Formula  Symmetry  Case  Method  Result  measured
Ga2GeSiSe2  R3m  -  r2SCAN+rVV10  shear modulus of elasticity 24 GPa; E-modulus 61 GPa  -
SnS  P213  (210) surface  r2SCAN+rVV10  surface formation energy 0.43 J/m^2  -
CsSc4FeOsTe2  Pmm2  -  r2SCAN  atomic volume 26.9 A^3/atom  -
rubidium silver phosphide (Rb13Ag2P5)  P-3m1  -  HSE06  calculated bandgap 1.41 eV  -
Ag12Re4O16Te3Se  R3  -  r2SCAN  atomic volume 20.5 A^3/atom  -
BeCd7SnSi7As12P4  P1  -  HSEsol  density ρ 4.93 g/cm³; ΔE vs. competing phases 31 meV/atom  -
silver magnesium cadmium iodide (Ag2MgCdI6)  R3  (0001)-oriented surface  r2SCAN  surface formation energy 0.03 J/m^2  -
Nb-Co-Sn compound Nb2Co2Sn  P4/mbm  -  r2SCAN  largest site-resolved magnetic moment 1.06 Bohr magnetons; magnetization 0.00 T; magnitude of the spin polarisation of the Fermi-level density of states 0.00 %; energy by which FM order is favored over the best competing order -69 meV per magnetic atom  -
barium indium oxide (BaIn4O7)  Cmcm  -  HSEsol  calculated bandgap 2.46 eV  -
potassium copper zirconium selenide (KCuZrSe3)  Cmcm  -  r2SCAN  density ρ 4.90 g/cm³; ΔE vs. competing phases -57 meV/atom; atomisation energy per atom 4.33 eV atom⁻¹  -
zirconium silicide (Zr2Si)  I4/mcm  (110)-oriented surface  r2SCAN+rVV10  surface formation energy 2.54 J/m^2  -
Fe-Pd-Al compound Fe10Pd17Al3  C2  (100)-oriented surface, slab: large  the study of adsorption in BEEF-vdW (on RPBE's structures)  standard deviation of the oxygen adsorption energy over the BEEF-vdW ensemble 0.21 eV  -
LiAl2TaW2N6  Cmcm  -  r2SCAN  shear modulus of elasticity 231 GPa; E-modulus 551 GPa  -
SnHPO3  P-1  -  r2SCAN  shear modulus of elasticity 5 GPa; E-modulus 12 GPa  -
nickel chromium oxide (Ni8Cr2O11)  P-1  (101)-oriented surface  r2SCAN+U  surface formation energy 1.87 J/m^2  -
SrZr3N4  C2/m  -  r2SCAN  formation enthalpy -1.69 eV atom⁻¹  -
BiP9  P21/m  (011) surface  r2SCAN  surface formation energy 0.06 J/m^2  -
Y3ThN3F2  R3m  -  r2SCAN  formation enthalpy -2.50 eV atom⁻¹  -
Zn2SiO4  Pbca  -  a hybrid's calculation of manganese's light (HSE06 ΔSCF on r2SCAN+U's structure, scaled to measurement)  Mn²⁺ emission energy 2.05 eV  -
WMoSe2S2  P3m1  -  HSE06  calculated bandgap 1.37 eV  WMoSe2S2 (alloy, P63/mmc): optical gap = 1.74 eV (nanostructure, UV-Vis absorbance)
Ga3O4F  P-3  -  HSE06  calculated direct gap Eg^dir 5.01 eV; calculated band gap including spin-orbit coupling 4.82 eV  -
Cs5BiHfO3  P21/m  -  r2SCAN+rVV10  formation enthalpy -1.86 eV atom⁻¹  -
thallium indium rhenium oxide (Tl2In3Re5O20)  C2/m  -  r2SCAN  formation enthalpy -1.59 eV atom⁻¹  -
Ag5AuAl4Si4O18  I41/amd  -  r2SCAN  magnetic moment per atom 0.00 μB/atom  -